formula & symmetry & case & observed & functional & remark & result \\
\hline
Ga5AlP6 & P3m1, no. 156 & neutral Ga vacancy defect (site 1 of 5), 48-atom cell & - & HSEsol & doubtful: the moment doesn't fit the electron count, so bands are partly filled on this k-mesh & theoretical widest DOS gap near the Fermi level EF 1.153 eV; theoretical highest occupied to lowest unoccupied eigenvalue gap 0.000 eV; net magnetic moment of the simulation cell (spin only) 1.516 Bohr magnetons; maximum site-projected spin moment 0.313 Bohr magnetons \\
Al4P3As & R3m, no. 160 & substitutional Se impurity at the P site (site 2 of 3), 1 in 12 & - & PBE & doubtful & theoretical widest DOS gap near the Fermi level EF 0.912 eV \\
AgCl & R-3m & O substituting for Cl, under +2.4% of biaxial strain in the (111) plane, 1 in 16 & undoped AgCl (rock-salt, Fm-3m): band gap 3.2 eV (300 K, indirect) & r2SCAN & - & theoretical widest DOS gap near the Fermi level EF 1.061 eV; theoretical highest occupied to lowest unoccupied eigenvalue gap 0.000 eV \\
SiGe2N4 & P1 & - & - & PBE & - & theoretical widest DOS gap near the Fermi level EF 2.918 eV; theoretical highest occupied to lowest unoccupied eigenvalue gap 2.918 eV \\
YSc2InN4 & P2/m, no. 10 & neutral Y vacancy defect, 32-atom cell & - & HSEsol & doubtful: the moment doesn't fit the electron count, so bands are partly filled on this k-mesh & theoretical widest DOS gap near the Fermi level EF 1.662 eV; theoretical highest occupied to lowest unoccupied eigenvalue gap 0.000 eV; net magnetic moment of the simulation cell (spin only) 1.999 Bohr magnetons; maximum site-projected spin moment 0.323 Bohr magnetons \\
alpha-cristobalite silicon(IV) oxide & - & - & SiO2 (quartz, P3121): band gap 9.0 eV (approximate) & PBE0@PBE & - & theoretical widest DOS gap near the Fermi level EF 8.088 eV; theoretical highest occupied to lowest unoccupied eigenvalue gap 8.088 eV \\
Sn3GeO8 & P2, no. 3 & - & - & PBEsol & - & theoretical widest DOS gap near the Fermi level EF 1.246 eV; theoretical highest occupied to lowest unoccupied eigenvalue gap 1.246 eV \\
Sc4AlInN6 & C2/m, no. 12 & neutral F interstitial, 48-atom cell & - & LDA & doubtful & theoretical widest DOS gap near the Fermi level EF 0.585 eV \\
Al3GaO6 & R3, no. 146 & substitutional Pb impurity at the Al site (site 2 of 3), 1 in 12 & Al3GaO6 (alloy, R-3c): band gap 7.88 eV (film, XPS energy-loss onset) & PBE & - & theoretical widest DOS gap near the Fermi level EF 1.948 eV; theoretical highest occupied to lowest unoccupied eigenvalue gap 0.047 eV \\
Ge3Si3N8 & Pm, no. 6 & - & - & HSEsol & - & theoretical widest DOS gap near the Fermi level EF 4.944 eV; theoretical highest occupied to lowest unoccupied eigenvalue gap 4.944 eV \\
Li5TaO5 & C2/m, no. 12 & substitutional Nb impurity at the Ta site, 1 in 6 & - & PBEsol0 & - & theoretical widest DOS gap near the Fermi level EF 5.820 eV; theoretical highest occupied to lowest unoccupied eigenvalue gap 5.820 eV \\
InAl3O6 & R3, no. 146 & - & - & HSE06@PBE & - & theoretical widest DOS gap near the Fermi level EF 5.499 eV; theoretical highest occupied to lowest unoccupied eigenvalue gap 5.499 eV \\
Ga2Al3Sb5 & Imm2, no. 44 & neutral Al-on-Sb antisite (next to 4 Al), 30-atom cell & - & PBEsol & - & theoretical widest DOS gap near the Fermi level EF 0.510 eV; theoretical highest occupied to lowest unoccupied eigenvalue gap 0.000 eV \\
CsRb3H4 & Pm-3m, no. 221 & neutral Rb vacancy defect, 32-atom cell & - & r2SCAN & doubtful: the moment doesn't fit the electron count, so bands are partly filled on this k-mesh & theoretical widest DOS gap near the Fermi level EF 2.886 eV; theoretical highest occupied to lowest unoccupied eigenvalue gap 0.000 eV \\
InGaAlN3 & P3m1, no. 156 & - & - & PW91 & - & theoretical widest DOS gap near the Fermi level EF 0.792 eV; theoretical highest occupied to lowest unoccupied eigenvalue gap 0.792 eV \\
SnGeSiN4 & Pm, no. 6 & substitutional Bi impurity at the Sn site (site 1 of 2), 1 in 4 & - & PBEsol & - & theoretical widest DOS gap near the Fermi level EF 0.513 eV; theoretical highest occupied to lowest unoccupied eigenvalue gap 0.000 eV \\